NaCdP in P63mc, hexagonal / LDA / elastic constant C44: 6.88 GPa / ν (Hill average): 0.288
zinc-blende GaN in F-43m, cubic, uniaxially strained by +0.75% along [001] / GFN1-xTB (tight binding) / energy relative to the unstrained structure: 0.231 meV/atom / stress along the uniaxial loading direction (positive for tension): 0.757 GPa
Sr4Bi2O in I4/mmm, tetragonal / r2SCANh / computed smallest direct gap: 1.904 eV
InGaSSe in R3m, +3% uniaxial strain along [11-20] / PBE+D3 / computed energy gap: 0.63 eV
ZrSiO4 in Cmmm, orthorhombic / LDA / formation energy from the elements: -3.20 eV atom⁻¹; vs experiment: ZrSiO4 (zircon, I41/amd): formation enthalpy = -2033.4 kJ/mol (298 K)
In6Se5S, two-dimensional structure / SCAN (remark: doubtful) / EA: 4.39 eV
AgInTe2 in R3m, rhombohedral, under biaxial strain of -0.8% in the (11-20) plane / PBEsol / density of states within about 0.2 eV of the Fermi energy: 0.470 states/eV per atom / avg. Fermi velocity v_F: 6.164 10⁵ m/s / energy relative to the unstrained structure: 0.374 meV/atom / ⟨σ_∥⟩ (tension positive): -0.353 GPa
ordered In0.75Ga0.25Se in I422, tetragonal / PBEsol / D_calc: 5.973 g/cm3 / average nearest-neighbor distance: 2.791 angstrom / cell parameter a: 7.788 angstrom / cell length c: 6.692 angstrom / mean bond length between the Se site and its 2 nearest neighbours: 2.619 angstrom
MoSn2 in I4/mmm, tetragonal / MACE-MPA-0 (machine-learned potential) / elastic constant C44: 58.75 GPa / ν (Hill average): 0.316 / longitudinal sound speed in the polycrystalline material: 4.076 km/s / transverse wave speed c_T in a polycrystalline solid: 2.115 km/s / Debye temperature from elastic constants: 261.6 K
MnVCrO4 in C2/c, monoclinic / r2SCAN / maximum site-projected spin moment: 4.450 Bohr magnetons
Mg2CdZn3O6 in Cm, monoclinic, -2.25% strain along [001], no Poisson relaxation / PBEsol / minimum optical phonon frequency ω_min at the Γ point (imaginary modes negative): 56.90 cm-1
ordered GeS0.25Se0.75 in Pm, monoclinic, under biaxial strain of +0.5% in the (001) plane / GW (G₀W₀@PBE) / computed energy gap: 1.16 eV; vs experiment: GeS0.25Se0.75 (alloy, Pnma): band gap = 1.27 eV (nanostructure, diffuse reflectance)
MgSnS2 in P4/nmm, tetragonal / LDA / reciprocal of the direction-averaged inverse hole effective mass: 1.069 m_e
ordered Sn0.5Si0.5O2 in P21212, orthorhombic / r2SCAN+rVV10 / conduction-band effective mass: 0.29 m_e
PtTiN2 in R-3m / SevenNet-l3i5 (machine-learned potential) (remark: doubtful: it relaxed to a cell whose proportions differ from the given one's by over 8%; without LO-TO splitting) / top zone-centre optical mode: 566 cm-1
hcp Ag in P63/mmc, hexagonal, under biaxial strain of -1.2% in the (0001) plane / r2SCAN / density of states within about 0.2 eV of the Fermi energy: 0.270 states/eV per atom / avg. Fermi velocity v_F: 14.15 10⁵ m/s / ⟨σ_∥⟩ (tension positive): -2.309 GPa
BaPbRu2O6 in P4/mmm / MACE-MPA-0 (machine-learned potential) / formation energy from the elements: -1.46 eV atom⁻¹
ordered Zn2Ge0.5Si0.5O4 in I-4, tetragonal, uniaxially strained by +0.75% along [001] / PBEsol / conduction-band effective mass: 0.29 m_e
Sb2Te3, sheet, -0.8% uniaxial strain along a shortest lattice vector / HSE06@PBE / VBM depth below vacuum: 5.15 eV
ordered Sr0.875Ca0.125TiO3 in Pm-3m, cubic, under biaxial strain of +1% in the (111) plane / PET-OMat-S (machine-learned potential) / energy relative to the unstrained structure: 2.530 meV/atom / ⟨σ_∥⟩ (tension positive): 3.308 GPa
Zr2Fe3Ga in P63/mmc, hexagonal, +2.4% biaxial strain in (10-10), no Poisson relaxation / PBEsol / average nearest-neighbor distance: 2.593 angstrom / shortest Fe–neighbor distance in the first coordination shell: 2.400 angstrom / longest Fe–X distance (X = first-shell neighbor): 2.961 angstrom
HfMoNbN3 in Imm2, orthorhombic / vdW-DF-C09 (remark: doubtful: the average over energy may be far from the value at the Fermi level itself, and can even change the other way) / density of states within about 0.2 eV of the Fermi energy: 0.327 states/eV per atom
B2 RhIn / PBEsol / formation energy from the elements: -0.43 eV atom⁻¹
P2WO8 in Pnnm / PBE / cell parameter a: 7.239 angstrom / cell parameter along the b axis: 8.151 angstrom / cell length c: 5.215 angstrom / D_calc: 4.035 g/cm3 / average nearest-neighbor distance: 1.572 angstrom